DFT results

tetragonal Al3Pd4La2Si (P-4m2), in the unit cell of La2Pd4Ga3Si by MS-PBEl (remark: doubtful) -> electronic density of states near the Fermi level (within about 0.2 eV) 0.613 states/eV per atom
L21 AlFeCo2, +2.4% biaxial strain parallel to (110) by DFT (LDA) -> electronic density of states near the Fermi level (within about 0.2 eV) 0.382 states/eV per atom, average Fermi velocity 4.720 10⁵ m/s, spin polarisation near the Fermi level 19.69 %, largest local spin magnetic moment μ_spin 2.649 Bohr magnetons; vs experiment: CoFe0.5Al0.5 (Pm-3m): ordered moment 2.68 μB (film, 10 nm, for Fe, 300 K, XMCD sum rules)
Ag4Mg5Tl (P4/mmm), +3% biaxial strain in the (001) plane by DFT (LDA) -> electronic density of states near the Fermi level (within about 0.2 eV) 0.318 states/eV per atom
orthorhombic VNb2Ti3GeSi2 (Amm2) by DFT (r2SCAN) -> electronic density of states near the Fermi level (within about 0.2 eV) 0.789 states/eV per atom
tetragonal Co2RbSe2 (I4/mmm), in the unit cell of CsCo2Se2 by hybrid DFT (HSE06) -> electronic density of states near the Fermi level (within about 0.2 eV) 0.216 states/eV per atom, spin polarisation near the Fermi level -62.92 %, largest local spin magnetic moment μ_spin 2.291 Bohr magnetons; vs experiment: unstrained Co2RbSe2 (I4/mmm): ordered moment 0.59 μB (single crystal, for Co, SQUID-VSM magnetisation)
trigonal TaVCSe2 (P3m1) by r2SCAN+rVV10 -> electronic density of states near the Fermi level (within about 0.2 eV) 0.230 states/eV per atom
trigonal TiSc2O3 (P-3m1), in the unit cell of Sc2TiN3 by DFT (r2SCAN) -> electronic density of states near the Fermi level (within about 0.2 eV) 0.474 states/eV per atom
Pt8Cd (I4/mmm) by v2-sregTM -> electronic density of states near the Fermi level (within about 0.2 eV) 1.038 states/eV per atom